LaZrN2 (space group P4/mmm) by DFT (r2SCAN) -> incompressibility 180 GPa
In2Sc3Y3N8 (space group P2/m, No. 10) by DFT (r2SCAN) -> calculated direct gap E_g,dir 1.187 eV
NbW2CoAl2 (space group Pmma) by hybrid DFT (HSE06) -> calculated band gap 0.0 eV
Cu3AuPd (space group C2/c, No. 15), +3% shear strain between [010] and [100] by DFT (PBEsol) -> electronic density of states near the Fermi level (within about 0.2 eV) 0.311 states/eV per atom, strain energy 2.729 meV atom⁻¹, shearing stress 2.198 GPa
WTa3As4 (space group P-1, No. 2) by DFT-LDA (remark: doubtful: it includes the strain energy of another functional's geometry) -> enthalpy of formation -0.4 eV/atom
TaVS4 (space group P21212, No. 18) by MACE-MPA-0 (machine-learned potential) -> mean atomic volume 19 A^3/atom
Br (space group Cmce, No. 64), at 1 GPa by r2SCAN+D3(BJ) -> mean atomic volume 29 A^3/atom; vs experiment: Br (Cmce) at ambient pressure: volume 32.25 Å³/atom (80 K, diffraction)
SrCu2SiS4 (space group P-42c) by DFT (PBEsol) -> harmonic average of the effective mass of holes over crystal directions 1.347 m_0
HgMgTe2 (space group Pmn21, No. 31), -1.5% uniaxial strain along [010] by PET-OMAD-S (machine-learned potential) -> mean atomic volume 34 A^3/atom
Na3VSe4 (space group Imm2), on the lattice of Ag3VSe4 by BEEF-vdW -> net magnetic moment μ 0.0 μB/atom
Mg2CdO3 (space group P2/m) by rSCAN -> median photon energy of the optical transitions 9.781 eV
TiHfSi4 (space group F222, No. 22), +2.4% biaxial strain in the (001) plane by DFT (r2SCAN) -> mean atomic volume 16 A^3/atom
Mn2UGe2 (space group I4/mmm, No. 139) by hybrid DFT (HSE06) -> electronic density of states near the Fermi level (within about 0.2 eV) 0.317 states/eV per atom, spin polarization ratio near the Fermi energy -5.59 %, maximum spin magnetic moment on a single atom 4.090 Bohr magnetons
Fe2CoPt3Ni2 (space group R3m) by PET-OMat-S (machine-learned potential) -> C44 60.63 GPa, Poisson's ratio (Voigt–Reuss–Hill average) 0.322, polycrystalline longitudinal sound velocity 4.764 km s⁻¹, transverse wave speed c_T in a polycrystalline solid 2.443 km s⁻¹, Debye characteristic temperature from elastic data 344.7 K
MnFe2Pt2Pd (space group P4/mmm), on the lattice of MnFe2Pt2Ni by revTPSS -> net magnetic moment μ 1.8 μB/atom
Sn2Pb5Se2Te5 (space group R3m, No. 160) by SevenNet-l3i5 (machine-learned potential) -> incompressibility 40 GPa